zinc-blende ZnS [F-43m], (110) surface, 3.8 Å film / HSE06@PBE / VBM depth below vacuum: 6.91 eV; vs measured: ionisation energy = 7.5 eV ((110) face, photoemission)
WC-type TaN, Sb atom occupying a Ta lattice site (Sb_Ta), 1 out of 18 / PET-OMAD-S (machine-learned potential) / energy of substitution: 5.28 eV